Calculated properties

rev-vdW-DF2 run on ordered NiCl1.5Br0.5 in C2/m, no. 12 finished: cell volume per atom = 20.5 Å3/atom
GFN1-xTB (tight binding) run on CuPt-ordered InP0.5As0.5, -1.5% (10-10) biaxial strain finished: cell volume per atom = 26.8 Å3/atom
SCAN run on ordered Ge0.5Sn2.5N4 in F-43m, no. 216 finished: cell volume per atom = 12.6 Å3/atom
DFT (PBEsol) run on MgAl4ZrN6 in Cm finished: cell volume per atom = 11.5 Å3/atom
RPBE run on BaMgAsCl in P4/nmm, no. 129 finished: cell volume per atom = 31.1 Å3/atom
r2SCAN meta-GGA run on ZnGeAs2 in R3m, no. 160 finished: cell volume per atom = 22.8 Å3/atom [lab value: ZnGeAs2 (I-42d): volume = 22.40 Å³/atom (diffraction)]
DFT (PBEsol) run on HfTa3O8 in Cmmm, no. 65 finished: cell volume per atom = 10.2 Å3/atom
PET-OMAD-S (machine-learned potential) run on ordered GaSb0.75P0.25 in P-43m, no. 215 finished: cell volume per atom = 26.2 Å3/atom